Computed values

crystal  space group  method  remark  Pugh's ratio B/G  longitudinal elastic wave velocity (vl) [km s⁻¹]  S-wave velocity VS [km s⁻¹]  average acoustic velocity [km s⁻¹]  characteristic Debye temperature Θ [K]  lower limit of lattice thermal conductivity [W/m·K]  experiment
AgSn2Te4  R-3m, rhombohedral  r2SCAN+rVV10  metallic, and in good metals electrons carry most of the heat  2.13  2.95  1.58  1.77  170  0.36  -
Li13P4N10Br3  Fm-3m  r2SCAN  -  1.68  6.55  3.77  4.19  554  1.5  -
ordered Ta0.5Nb0.5Se2  P-6m2, hexagonal  r2SCAN+rVV10  -  1.58  3.37  1.98  2.19  232  0.51  -
Li2CrF6  P21/c, monoclinic  r2SCAN+U  -  1.78  5.55  3.15  3.50  481  1.4  -
Sc4Cu2AuGa  R-3m, rhombohedral  r2SCAN  metallic, and in good metals electrons carry most of the heat  2.28  4.88  2.57  2.87  326  0.81  -
NdMnGe  P4/nmm  r2SCAN  metallic, and in good metals electrons carry most of the heat  1.40  4.62  2.79  3.09  330  0.73  -
Pd3Ag2  R-3m, rhombohedral  r2SCAN  metallic, and in good metals electrons carry most of the heat  3.04  4.34  2.08  2.34  277  0.75  -
Mg2CdO3  P-3m1, trigonal  r2SCAN  -  1.75  7.12  4.05  4.51  612  1.8  -
La3ZnIn2  P4/mmm, tetragonal  r2SCAN  metallic, and in good metals electrons carry most of the heat  1.98  3.51  1.93  2.15  207  0.43  -
Fe2Pd5Pt5  C2/m, monoclinic  r2SCAN  metallic, and in good metals electrons carry most of the heat  2.82  4.58  2.25  2.52  306  0.84  -
V2MnIr3  Cmmm, orthorhombic  r2SCAN  metallic, and in good metals electrons carry most of the heat  1.86  5.41  3.03  3.37  419  1.1  -
Ba2Sr6Ag  Fm-3m, cubic  r2SCAN  metallic, and in good metals electrons carry most of the heat  2.11  2.58  1.39  1.55  121  0.21  -
ordered BaMgSn0.5Si0.5  P4mm, tetragonal  r2SCAN  metallic, and in good metals electrons carry most of the heat  1.44  3.97  2.38  2.63  250  0.49  -
Cs2PO3F  Pnma, orthorhombic  r2SCAN  -  2.44  3.14  1.62  1.81  195  0.47  -
Y10Si17  Imm2, orthorhombic  r2SCAN  metallic, and in good metals electrons carry most of the heat  1.35  6.48  3.96  4.37  480  1.1  -
β-As2Te3  R-3m  r2SCAN+rVV10  -  1.49  3.19  1.90  2.10  205  0.42  As2Te3 (C2/m): transverse speed of sound 1 km/s (single crystal), Debye temperature 179 K (polycrystal, calorimetric, low-temperature specific heat); As2Te3 (amorphous): longitudinal speed of sound 1.6 km/s (295 K, stress wave across film thickness, picosecond pump-probe)